First-principles data

| compound | symmetry | system | experiment | method | remark | calculated energy band gap [eV] |
|---|---|---|---|---|---|---|
| tetragonal CdHgOTe | P-4 | -0.75% biaxial strain in the (001) plane | - | hybrid DFT (HSE06) | - | 0.00 |
| rhombohedral Be2Zn3S3Te2 | R3m | - | - | hybrid DFT (HSE06) | - | 1.50 |
| rhombohedral Al2NP | R3m | at 2 GPa | - | LC-ωPBE | doubtful | 5.30 |
| trigonal ordered PbSe0.5Te0.5 | P3m1 | - | PbSe0.5Te0.5 (alloy, Fm-3m): band gap = 0.3 eV (300 K, optical gap) | HISS | - | 1.57 |
| monoclinic ordered Mg0.25Hg0.25Zn0.5Te0.25Se0.75 | Cm | Cm order with 67% unlike pairs | - | hybrid DFT (HSE06) | - | 1.76 |
| rhombohedral ordered Mg0.4Cd0.4Zn0.2S | R3m | on the lattice of Mg2Cd2ZnSe5 | - | DFT (PBEsol) | - | 0.78 |
| trigonal ordered Cd0.75Zn0.25S0.25Se0.75 | P3m1 | +0.75% uniaxial strain along [1-100] | - | PBE0-1/3 | - | 2.78 |
| TiRu2Ni | P4/mmm | on the lattice of WRu2Ni | - | PBEsol+DMFT | - | 0.00 |
| hexagonal La3CuSiS7 | P63 | - | - | hybrid DFT (HSE06) | - | 2.68 |
| purple plague (AuAl2) | - | -1% biaxial strain in the (111) plane | unstrained AuAl2 (Fm-3m): band gap = 0 eV (a metal, no gap) | HSEsol | - | 0.00 |
| Rb2LaInTe4 | P2/m | - | - | hybrid DFT (HSE06) | - | 0.70 |
| scheelite CaWO4 | - | - | - | DFT-LDA | - | 3.91 |